Cu2UGe2(100) surface in I4/mmm, tetragonal, 6.0 Å thick
functional: PBEsol
net magnetic moment: 0.57 μB per atom

FeCo3Pd2 in P3m1, (11-20) surface, 5.2 Å film
functional: PBEsol
computed band gap: 0.00 eV

ZnCd2Se3 in Imm2, orthorhombic, As-for-Se substitution (next to 2 Cd and 2 Zn), site fraction 1/15
functional: PBEsol
computed widest gap near the Fermi level: 0.541 eV
computed gap between filled and empty levels: 0.000 eV
observed: undoped ZnCd2Se3 (alloy, P63mc): band gap = 1.99 eV (295 K, photoluminescence)

ZnSc3N2 in P63/mmc, hexagonal, In-for-Zn substitution, site fraction 1/8
functional: r²SCAN+SOC
density of states within about 0.4 eV of the Fermi level: 0.439 states/eV per atom

ZnSnGe2O6(010) surface in C2/c, monoclinic, 10.2 Å thick
functional: PBEsol
surface energy: 0.53 J/m²

GaInSSe in C2/m, monoclinic, neutral Ga vacancy, 24-atom cell, chemical potentials of the pure elements
functional: HSE06+D3(BJ)
remark: doubtful: it includes the strain energy of another functional's geometry
formation energy: 3.47 eV

Zr2Ta2AlC3 in P3m1, Ge substituting for C (site 4 of 6), 1 in 24
functional: r²SCAN+SOC
substitution energy: 4.13 eV

Al5Co4Ir in P4/mmm, tetragonal
functional: MACE-MPA-0 (machine-learned potential)
elastic constant C44: 132.9 GPa
Poisson's ratio (Hill average): 0.259
longitudinal speed of sound in a polycrystal: 6.752 km/s
transverse speed of sound in a polycrystal: 3.851 km/s
elastic Debye temperature: 555.8 K